Simulation summary

Compound & Symmetry & Case & Functional & Remark & Result & measured \\
\hline
BaSrMn2O6 & P-6m2, hexagonal & - & DFT (PBE) & - & net magnetic moment μ 0.60 Bohr magnetons per atom & - \\
Ti2Si3C5 & P3m1 & +0.5% uniaxial strain along [0001] & DFT (PBE) & doubtful & CBM effective mass 0.95 m_e & - \\
Mo4SSe7 & Cm, monoclinic & +2.4% biaxial (100) strain at constant perpendicular cell length & PBE+D3(BJ) & - & mean nearest-neighbor separation 2.512 Å; d_min(Mo–first shell) 2.420 Å; distance from Mo to its farthest first-shell neighbor 2.556 Å & - \\
SnPbSSe & Pm, monoclinic & - & rev-vdW-DF2 & - & CBM effective mass 0.20 m_e & - \\
SnSi4C5 & R3m, rhombohedral & strained +0.75% in shear between [1-100] and [0001] & DFT (PBE) & - & hole effective mass (harmonic mean over directions) 0.611 m_e; strain-induced change in total energy 0.257 meV atom⁻¹; shearing stress (τ) 0.930 GPa & - \\
La2NiTiO6 & P4/mmm & - & PET-OMat-S (machine-learned potential) & - & C11 328.6 GPa; C12 92.30 GPa; C13 100.7 GPa; C33 282.1 GPa; C44 -41.23 GPa & - \\
gallium mononitride (GaN) & P-6m2, hexagonal & - & DFT (LDA) & doubtful: it relaxed to a cell whose proportions differ from the given one's by over 8% & volume 12.6 A^3/atom & GaN (P63mc): volume 11.52 Å³/atom (diffraction) \\
SnCaHf2O6 & Amm2, orthorhombic & - & DFT (LDA) & - & hole effective mass (harmonic mean over directions) 1.452 m_e & - \\
B5P3As2 & R3m & - & DFT (PBEsol) & - & formation energy per atom -0.25 eV atom⁻¹ & - \\
CuAu-ordered GaAlAs2 & P-4m2, tetragonal & ε_biax = +2% in the (001) plane & DFT (LDA) & - & volume 22.7 A^3/atom & - \\
rutile-type iron difluoride & - & uniaxial strain ∥ [001]: +1%, transverse dimensions constant & SevenNet-0 (machine-learned potential) & - & strain-induced change in total energy 0.582 meV atom⁻¹; uniaxial tensile stress (negative in compression) 1.454 GPa & - \\
cadmium(II) selenide (CdSe) & P6_3mc, hexagonal & at the lattice parameters of CdS & DFT (r2SCAN) & - & theoretical direct gap E_g,dir 1.477 eV & unstrained CdSe (hexagonal, P63mc): band gap 1.74 eV \\
Sr2HfZrO6 & P4/mmm, tetragonal & 20 GPa & DFT (PBEsol) & - & CBM effective mass 0.44 m_e & - \\
4H-carborundum & P6_3mc, hexagonal & under uniaxial strain of +0.8% in the [1-100] direction & Vashishta (force field) & without LO-TO splitting & highest Γ-point phonon frequency 1044 1/cm & unstrained SiC (3-layer polytype, F-43m): highest zone-centre phonon 795 cm⁻¹ (Raman) \\
KGaSSe & - & atomically thin sheet & BLYP & doubtful & E_vac − E_F 5.60 eV & - \\
In2Ga2AlSb5 & R3m, rhombohedral & ε_biax = -0.75% in the (0001) plane & DFT (r2SCAN) & without LO-TO splitting & highest Γ-point phonon frequency 319 1/cm & - \\